DFT results

BiScO3 (space group R3c); DFT (LDA); V/N 13.2 Å³ per atom; vs experiment: BiScO3 (C2): volume 13.73 Å³/atom (diffraction)
La4Ru4Si3Ge (space group I4mm); OFR2; calculated VBM–CBM gap 0.00 eV